Simulation summary

crystal, symmetry, theory, total magnetic moment per atom [Bohr magnetons per atom], experiment
Eu3V2O8, #5, DFT (r2SCAN), 1.62, -
V3Ni4P4, #6, DFT (r2SCAN), 0.28, -
Cu2OF2, #70, DFT (r2SCAN), 0.00, -
Y2CoZn, #38, DFT (r2SCAN), 0.00, -
Ba4CoRe2O12, #166, r2SCAN+U, 0.16, "saturation moment per atom = 0.08421 μB (powder, 1.8 K, SQUID saturation magnetization)"
Ni(NH3)2C2O4, C2/c, r2SCAN+U+rVV10, 0.00, -
Mn4SbAs3, P-6m2, DFT (r2SCAN), 1.85, -
Tl2OsBr4Cl2, C2/m, r2SCAN+rVV10, 0.00, -
Fe5Rh2Pd2, #12, DFT (r2SCAN), 1.97, -
NpMoO4, Cmmm, r2SCAN+U, 0.83, -
ZrCoCuSi2, #119, DFT (r2SCAN), 0.00, -
Ba7Ca, Fm-3m, DFT (r2SCAN), 0.00, -
CuMn2O6, #162, r2SCAN+U, 0.33, -
VMnSi4, #12, DFT (r2SCAN), 0.11, -
Cu9O2(PO4)4(OH)2, #2, DFT (r2SCAN), 0.00, -
Sc3Ni4Ge4, #71, DFT (r2SCAN), 0.00, -
Eu2(CN2)Cl2, #12, DFT (r2SCAN), 2.00, -
LaMnCuC, P4/nmm, DFT (r2SCAN), 0.00, -
Rb2CrF5, Pnma, r2SCAN+U, 0.00, -
monoclinic Na2Co2TeO6, -, r2SCAN+U, 0.00, -
ZrTiSb, #139, DFT (r2SCAN), 0.00, -
MnTiWO6, P-31c, r2SCAN+U, 0.00, -
ScHf2Ir4Zn, R-3m, DFT (r2SCAN), 0.11, -
Cs2NiIrO6, #164, r2SCAN+U, 0.00, -